DFT results

* dolomite-type MgCdC₂O₆: r²SCAN volume 10.3 Å³/atom [expt.: volume 10.30 Å³/atom (diffraction)]
* Mo3CAs (space group Cmcm): MACE-MPA-0 (machine-learned potential) volume 13.2 Å³/atom
* BaCaRu2O6 (space group Pmn21), at 2.5 GPa: GGA-PBEsol volume 11.8 Å³/atom
* CaIn5O8 (space group F-43m), at 5 GPa: r²SCAN volume 13.9 Å³/atom
* Zr3VC2P2 (space group P-3m1): HSEsol volume 14.0 Å³/atom
* trigonal Hg₃ZnS₂Se₂ (space group P3m1): MACE-MPA-0 (machine-learned potential) volume 27.1 Å³/atom
* orthorhombic Au₃Ag₂Zn (space group Cmmm), uniaxial [100] strain of -1%: GGA-PBEsol volume 16.3 Å³/atom
* W2Ir3Co3 (space group P-6m2): PET-OMat-S (machine-learned potential) volume 13.4 Å³/atom
* tetragonal Hf₄CoGa (space group P4/mcc): HSE volume 19.1 Å³/atom
* orthorhombic MnFe₅Pd₂ (space group Pmmm), biaxial ε_∥ = -2%, (001) plane: SevenNet-0 (machine-learned potential) volume 12.9 Å³/atom
* hexagonal Ti₃Ru₂Ga₃ (space group P6̄2m): MACE-MPA-0 (machine-learned potential) volume 15.5 Å³/atom
* monoclinic In₃GaAl₂As₆ (space group Cm): r²SCAN volume 25.5 Å³/atom